When AuSn (P2_1/m) is calculated with WC (remark: doubtful: it relaxed to a cell whose proportions differ from the given one's by over 8%), the cell volume per atom is 21.7 Å³/atom. Measurements on AuSn (P63/mmc) find a volume of 22.35 Å³/atom (diffraction).
When Ti3VO8 (Immm) (+1.5% biaxial strain in the (100) plane) is calculated with MS-PBEl, the maximum spin magnetic moment on a single atom is 0.973 μ_B.
We ran evGW0@r2SCAN on Cs3FH2 (P-3m1) and found that its computed lowest direct band-gap energy E_dir is 5.657 eV and its median optical transition energy is 14.07 eV.
We ran DFT (LDA) on Li3Mg (Pm-3m) (at the lattice parameters of MgGa3) and found that its lowest zone-center optical phonon frequency (negative if imaginary) is 252.6 cm-1.
When CdMg3O7Zn3 (R3m) is calculated with DFT-PBEsol, the formation enthalpy is -1.91 eV per atom.
When MgHg4S4Se (Imm2) is calculated with PET-MAD-S 1.6 (machine-learned potential), the formation enthalpy is -0.51 eV per atom.
When GeSe3Tl2 (P-1) ((001) biaxial strain, ε = +1.5%) is calculated with TPSSh, the computed bandgap is 1.79 eV. In the lab, unstrained GeSe3Tl2 (triclinic, P-1) shows a band gap of 1.7 eV.
When TiZrVTe6 (Cm) (-0.8% biaxial strain in the (001) plane) is calculated with hybrid DFT (HSE06), the computed bandgap is 0.00 eV.
When Ru2WZn (P4/mmm) (at the lattice parameters of WCo2Zn) is calculated with r2SCAN-L, the near-Fermi-level density of states (DOS, window half-width ≈ 0.2 eV) is 0.901 states/eV per atom and the average Fermi velocity is 5.087 10⁵ m/s.
When ordered Sn0.5Ge0.5Se0.5Te0.5 (R3m) (uniaxial strain ε = +2% along [0001]) is calculated with hybrid DFT (HSE06), the computed lowest direct band-gap energy E_dir is 0.618 eV.
When ordered In0.875Ga0.125Sb0.625As0.375 (P3m1) (at 4 gigapascals) is calculated with hybrid DFT (HSE06), the computed bandgap is 0.00 eV.
We ran DFT (LDA) on BGaNSb (P3m1) and found that its near-Fermi-level density of states (DOS, window half-width ≈ 0.4 eV) is 0.147 states/eV per atom.
We ran DFT (LDA) on CGaMnV (P-3m1) and found that its net magnetic moment μ is 0.47 μB/atom.
We ran DFT (LDA) on ordered Si0.5Ge0.5S2 (P-3m1) and found that its computed lowest direct band-gap energy E_dir is 0.987 eV.
When Hf6Ga2C (P4/mmm) (on the lattice of Ti6Ga2C) is calculated with DFT-PBEsol, the near-Fermi-level density of states (DOS, window half-width ≈ 0.2 eV) is 0.587 states/eV per atom, the Voigt–Reuss–Hill shear modulus is 120.8 GPa, the VRH-averaged elastic modulus E is 316.2 GPa, the elastic modulus C11 is 487.8 GPa, the elastic modulus C12 is 176.5 GPa and the elastic modulus C13 is 207.5 GPa.
When Al6MoNb (P4/mmm) (uniaxial strain ε = -4.5% along [001]) is calculated with hybrid DFT (HSE06), the cell volume per atom is 14.9 Å³/atom.
When SrGaSiH (P3m1) (+2.4% biaxial strain in the (10-10) plane, other dimensions held) is calculated with rev-vdW-DF2, the E_strain is 7.861 meV/atom and the mean in-plane stress (negative in compression) is 2.742 GPa.
When GeCl2Br2 (C2/c) (at 3 GPa) is calculated with rev-vdW-DF2, the cell volume per atom is 25.6 Å³/atom.
When NaLiWO4 (I-4) is calculated with DFT-PBEsol, the cell volume per atom is 16.3 Å³/atom.
We ran MGGAC on OTi6 (P-31m) (uniaxially strained by +2% along [0001], zero transverse strain) and found that its near-Fermi-level density of states (DOS, window half-width ≈ 0.2 eV) is 0.659 states/eV per atom.
We ran hybrid DFT (HSE06) on LiNaSO4 (I-4) and found that its computed bandgap is 7.35 eV.
When BaLaNiO6Sb (Cm) (at 2 gigapascals) is calculated with PBE0-1/3, the maximum spin magnetic moment on a single atom is 1.775 μ_B.
We ran HSE06+D3 on C2N2Te2 (P212121) (at 4 GPa) and found that its computed lowest direct band-gap energy E_dir is 2.855 eV.
When AlRh2Ti (P4/mmm) is calculated with PET-OMat-S (machine-learned potential), the formation enthalpy is -0.93 eV per atom.